Calculated properties

Calculations on antifluorite Li₂Se (+1.5% biaxial strain in the (001) plane, other dimensions held) with DFT (LDA) yield an average electron effective mass of 0.37 m₀.
Calculations on KAgF₄ (space group I4/mcm, #140) with optB88-vdW yield a cell volume per atom of 16.5 Å³/atom. Measurements on it find a volume of 16.17 Å³/atom (diffraction).
With GW (G0W0 from PBEsol), we obtain for fluorite-type SrCl2 (space group Fm-3m) a calculated energy band gap of 7.67 eV. Experimentally, it has a band gap of 7.5 eV.
Calculations on Hf₂ZrCN₂ (space group P3m1, #156) with DFT-PBEsol yield a heat of formation of -1.62 eV atom⁻¹.